{"formula": "β-AgBiSe₂", "xc": "PBE", "unit cell dimension a [Å]": 4.198, "length of lattice vector c [Å]": 19.86, "ρ_calc [g/cm^3]": 7.803, "average nearest-neighbor distance [Å]": 2.911, "shortest bond length from Bi to its first coordination sphere [Å]": 2.986, "maximum first-shell Bi–neighbour separation r_max [Å]": 2.986, "lab value": "a = 4.165, c = 19.793 Å (diffraction); AgBiSe2 (room-temperature phase, hexagonal, P-3m1): density = 7.94 g/cm³ (298 K, X-ray)"}
{"formula": "ordered BaZr₀.₅Ti₀.₅O₃", "sg": "P4/mmm, No. 123", "case": "ε_biax = +1% in the (100) plane", "xc": "PBE+U", "calculated energy gap [eV]": 2.12, "lab value": "unstrained BaZr0.5Ti0.5O3 (alloy, Pm-3m): band gap = 3.3 eV (diffuse reflectance)"}
{"formula": "SnO₂", "sg": "P6₂22, No. 180", "xc": "r2SCAN", "calculated energy gap [eV]": 2.34, "lab value": "SnO2 (P42/mnm): band gap = 3.7 eV (n-type)"}
{"formula": "ordered Si₀.₅Ge₀.₅", "sg": "Pmma, No. 51", "case": "ε_biax = +3% in the (010) plane", "xc": "LDA", "volume per atom [Å³ per atom]": 21.6}
{"formula": "CSi₁₅", "sg": "Amm2, No. 38", "xc": "PET-OMAD-S (machine-learned potential)", "remark": "without LO-TO splitting", "highest optical phonon frequency at Γ [cm^-1]": 665}
{"formula": "ordered In₀.₅Ga₀.₅S₀.₅Te₀.₅", "sg": "Pmn2₁, No. 31", "case": "uniaxial strain ∥ [100]: +3%", "xc": "RPBE", "direction-averaged hole mass mh (harmonic mean) [mₑ]": 0.405}
{"formula": "AuSn₂", "sg": "Fm3̄m, No. 225", "case": "in the unit cell of AuAl₂", "xc": "PET-MAD-S 1.6 (machine-learned potential)", "min. optical phonon freq. at Γ (imag. as negative) [cm^-1]": 200.4}
{"formula": "GaCrO3", "sg": "R3c", "xc": "LDA", "maximum atom-resolved spin moment [μB]": 2.627}